{"formula": "perovskite KMgF3", "sg": "Pm-3m", "case": "neutral Mg vacancy, 40-atom cell, from the pure elements", "xc": "LDA", "ΔE_f [eV]": 13.53}
{"formula": "trigonal ordered Ba0.5Sr0.5Cd2As2", "sg": "P-3m1", "case": "neutral barium on the cadmium site (site 1 of 2), 30 atoms per supercell", "xc": "HSE06@PBE", "calculated widest band gap in the vicinity of the Fermi level [eV]": 0.903, "calculated ε(lowest unoccupied) − ε(highest occupied) [eV]": 0.903}
{"formula": "TaW", "case": "(100) thin film, ~10 Å thick", "xc": "RPBE", "electronic DOS in a window of about ±0.2 eV centered on the Fermi energy [states/eV per atom]": 1.228}
{"formula": "CoHf", "case": "(110) thin film, ~9 Å thick", "xc": "optB88-vdW", "workfunction [eV]": 4.17}
{"formula": "Mg2GaAl3O8", "sg": "R-3m", "case": "neutral Al vacancy, 28-atom cell, from the pure elements", "xc": "r2SCAN", "ΔE_f [eV]": 12.58}
{"formula": "tetragonal N2NaYZn", "sg": "I4mm", "case": "(100) face, slab thickness = 5.3 Å", "xc": "PBE", "workfunction [eV]": 3.42}
{"formula": "CuPt-ordered In0.5Al0.5P", "sg": "R3m", "xc": "HSE06@PBE", "calculated band gap [eV]": 2.06, "experiment": "In0.5Al0.5P (alloy, F-43m): smallest direct gap 2.69 eV (film, 5 K)"}
{"formula": "ordered Cd0.25Hg0.25Zn0.5Cl2", "case": "freestanding sheet", "xc": "PET-OMAD-S+D3(BJ) (machine-learned potential)", "mixing energy relative to isostructural CdZnCl4 and HgZnCl4 sheets [meV atom⁻¹]": 0.032}
{"formula": "monoclinic ordered In0.6Ga0.4P0.2As0.8", "sg": "Cm", "case": "neutral indium self-interstitial, 30-atom host supercell, chemical potentials taken from the elemental phases", "xc": "MACE-MPA-0+D3(BJ) (machine-learned potential)", "ΔE_f [eV]": 2.39}
{"formula": "rhombohedral OTl2", "sg": "R-3m", "case": "freestanding sheet, 4L", "xc": "r2SCAN+D4", "IP [eV]": 4.90}
{"formula": "B3AlN4", "sg": "P3m1", "case": "(11-20) surface, 6.7 Å film", "xc": "HSE06@PBE", "E_vac − E_CBM [eV]": 2.72}
{"formula": "rhombohedral In2S3", "sg": "R-3c", "case": "(0001) face, slab thickness = 5.8 Å", "xc": "PET-MAD-S 1.6+D3(BJ) (machine-learned potential)", "specific surface energy [J m⁻²]": 0.49}